Hf5Al (P-62m); rMS-RPBEl; calculated band-gap energy: 0.00 eV
TiV2Si6 (C222), Nb substituting for V, 1 in 8; MACE-MPA-0 (machine-learned potential); substitution energy E_sub: -0.21 eV
monoclinic zirconium tritelluride (#11); DFT (LDA); average volume per atom: 27.8 Å^3/atom; vs measured: volume = 28.95 Å³/atom (293 K, diffraction)
cubic potassium tantalum bismuth oxide K4Ta3BiO12 (#229), niobium atom occupying a tantalum lattice site, 1/6 substitution; DFT-r2SCAN; a: 8.058 Å; average distance from the dopant site to its 6 nearest neighbors: 1.998 Å; relative change in volume per atom: 0.068 %
(10-10)-oriented trigonal Zr8NO2 surface (#164), 17.5 Å thin film; DFT-r2SCAN; DOS within ~0.2 eV of EF: 0.756 states/eV per atom
(11-20)-oriented trigonal copper iron aluminum oxide Cu2FeAlO4 surface (#164), 5.6 Å thin film; PBEsol+DMFT; largest persistent d-electron local moment in the paramagnet: 4.735 Bohr magnetons; largest instantaneous d-shell moment m_inst: 4.760 Bohr magnetons
Cs2NaTlF6 (Fm-3m); DFT-HSE06; calculated widest band gap in the vicinity of the Fermi level: 5.660 eV; calculated electronic gap between occupied and empty levels: 5.660 eV
B1 yttrium mononitride, lead atom occupying an yttrium lattice site, 1/16 substitution; DFT (LDA) (remark: doubtful); total spin moment ms of the cell: 0.368 Bohr magnetons; maximum local spin moment: 0.062 Bohr magnetons
hexagonal HfZrAsP (#187); PET-OMat-S (machine-learned potential); average volume per atom: 19.2 Å^3/atom
monoclinic scandium indium gallium oxide Sc3InGa4O12 (#12); DFT-r2SCAN; formation energy: -2.71 eV/atom
Ca2Al2O5 (Ima2); DD-r²SCANH; calculated widest band gap in the vicinity of the Fermi level: 6.950 eV; calculated electronic gap between occupied and empty levels: 6.950 eV
Ir4AgCu (Amm2); GAM; average volume per atom: 14.7 Å^3/atom
(101)-oriented tetragonal Ta-Pt compound TaPt surface (#123), 4.6 Å thin film; DFT-r2SCAN; E_vac − EF: 4.74 eV
(11-20)-oriented rhombohedral Sr-Zn-In compound SrZn2In surface (#160), 4.4 Å thin film; vdW-DF3-opt1 (remark: doubtful: it includes the strain energy of another functional's geometry); surface energy σ: 0.82 J/m²
monoclinic AgPb2ClBr4 (#12); MS1 (remark: doubtful: it includes the strain energy of another functional's geometry); formation energy: -0.79 eV/atom
orthorhombic thallium cadmium zirconium fluoride TlCdZrF7 (#63), zinc atom occupying a cadmium lattice site, 1/4 substitution; DFT-PBEsol; substitution energy E_sub: -0.14 eV
Ru3Rh3Co (R3m), Cu substituting for Ru (site 3 of 3), 16.7% Cu; DFT-PBEsol (remark: doubtful); DOS within ~0.4 eV of EF: 1.169 states/eV per atom; total spin moment ms of the cell: 3.921 Bohr magnetons
tetragonal scandium gallium aluminum nitride Sc3Ga3Al2N8 (#81), neutral interstitial lithium, 32-atom supercell, elemental reference states; DFT-PBEsol; defect formation enthalpy ΔHf: 1.19 eV
hexagonal W-Pt compound WPt3 (#194), tantalum atom occupying a tungsten lattice site, 1/6 substitution; DFT-HSE06; DOS within ~0.4 eV of EF: 0.381 states/eV per atom
triclinic cesium rubidium selenide CsRb3Se12 (#1); GW (G0W0@r²SCAN); calculated band-gap energy: 2.45 eV
monoclinic platinum tin niobium sulfide PtSn2Nb2S10 (#8); r²SCAN+rVV10; formation energy: -0.79 eV/atom
monoclinic iron cobalt nickel boride FeCo2NiB4 (#6), aluminum atom occupying an iron lattice site, 1/4 substitution; BEEF-vdW; DOS within ~0.4 eV of EF: 0.426 states/eV per atom
(010)-oriented monoclinic CuBSSe surface (#9), 7.2 Å thin film; HISS; ionisation energy: 6.21 eV
LiAgMoO4 (I-4), (100) surface, 12.6 Å film; r²SCAN+rVV10; ionisation energy: 7.12 eV